crystal, symmetry, system, theory, remark, result, measured
Cu1 Ga2 Ta1, "P4/mmm, no. 123", -, HSE12, -, calculated bandgap 0.00 eV, -
La2S2HF, Ama2, -, AM05, doubtful: it includes the strain energy of another functional's geometry, total energy with respect to the P-6m2-ordered phase 0.455 meV/atom, -
ZrNH, P4222, -, LAK, doubtful: it includes the strain energy of another functional's geometry, total energy with respect to the F-43m-ordered phase 238.8 meV/atom, -
Ni1 O6 Sr2 U1, "Fm-3m, no. 225", -, EV93, -, maximum spin magnetic moment on a single atom 1.494 μB, -
Zr3MnAl3Si2, P-62m, -, DFT (PBEsol), -, C33 241.6 GPa; C44 121.6 GPa; ν (Hill average) 0.235; vL (polycrystal) 6.980 km s⁻¹; polycrystalline transverse sound velocity 4.106 km s⁻¹; Debye temperature ΘD from the average sound velocity 534.0 K, -
As1 Cs3 O2 S2, "Imm2, no. 44", -, PET-MAD-S 1.6 (machine-learned potential), -, average volume per atom 31.9 Å3/atom, -
B1 Ta2, "I4/mcm, no. 140", -, LAK, -, density of states within about 0.2 eV of the Fermi energy 0.412 states/eV per atom, -
Au, Fm-3m, "+1.5% biaxial strain in the (111) plane, other dimensions held", DFT (r2SCAN), -, calculated bandgap 0.00 eV, "unstrained Au (Fm-3m): band gap 0 eV (a metal, no gap)"